First-principles data

crystal; symmetry; system; experiment; method; remark; result
Ta4Ni3; P6/mmm; -; -; LDA; -; volume 14.0 Å³ per atom
ordered Hf₀.₂₅Ti₀.₂₅Zr₀.₅O₂; C2, #5; -; -; r2SCAN+D3(BJ); -; volume 13.3 Å³ per atom
Sn₃Ge₅Si₆; Cm, #8; -; -; PBEsol; -; density of states within about 0.4 eV of the Fermi level 0.115 states/eV per atom
C₁₃H₁₀N₄Te₅; C2, #5; +1.5% biaxial strain in the (010) plane, other dimensions held; -; rVV10; doubtful; mean electron mass 4.50 electron masses
CdTiO3; Pnma; +0.8% uniaxial strain along [001]; unstrained CdTiO3 (Pnma): band gap 2.8 eV (powder, diffuse reflectance); evGW0@r2SCAN; -; "calculated smallest direct gap 3.867 eV; median energy of the optical transitions 7.119 eV"
Fe7Al; I4/mmm; +2.4% biaxial strain in the (001) plane; -; r2SCAN; -; "density of states within about 0.2 eV of the Fermi level 0.591 states/eV per atom; spin polarisation near the Fermi level -42.16 %; largest spin moment on one atom 2.731 μB; orbital moment of the most magnetic element 0.044 μB; energy relative to the unstrained cell 9.626 meV/atom; mean in-plane stress, positive in tension 5.064 GPa"
AuPb4P2; C2/m; -; -; r2SCAN; -; "density 9.188 g/cm³; mean distance to the nearest neighbour 2.740 Å; lattice constant a 15.42 Å; lattice constant b 3.972 Å; lattice constant c 6.959 Å; β of the conventional cell 112.7 °"
Fe₈V₃Mg; R3m, #160; -; -; r2SCAN; doubtful; "density 6.680 g/cm³; mean distance to the nearest neighbour 2.514 Å; lattice constant a 4.781 Å; lattice constant c 23.50 Å; mean distance from the V site to its 16 nearest neighbours 2.834 Å"
NbTa₄CrC₆; P2/m, #10; -; -; PET-OMat-S (machine-learned potential); -; volume 11.0 Å³ per atom
Al₂Ga₄InN₇; R3m, #160; -; -; HSE06; -; calculated band gap 2.15 eV
Cd₂Cu₂Pd; R3̄m, #166; -; -; PBEsol; -; energy of formation -0.07 eV per atom
CdNaBr₃; R3̄, #148; -; -; HSE06; -; calculated smallest direct gap 4.335 eV
OF2; P42/mnm; -; -; LDA; doubtful: it includes the strain energy of another functional's geometry; energy of formation 0.34 eV per atom
TlAuPd₂; P4₂/mmc, #131; at 6 GPa; -; LDA; -; calculated band gap 0.00 eV
Sn₃CdO₄; I4mm, #107; -; -; MACE-MPA-0+D3(BJ) (machine-learned potential); doubtful: the cell is unstable against strain in DFT; "elastic constant C11 124.7 GPa; elastic constant C12 11.39 GPa; elastic constant C13 18.24 GPa; elastic constant C33 26.66 GPa; elastic constant C44 -24.10 GPa"
MgMoN2; P63/mmc; -; -; optB88-vdW; -; mean electron mass 0.61 electron masses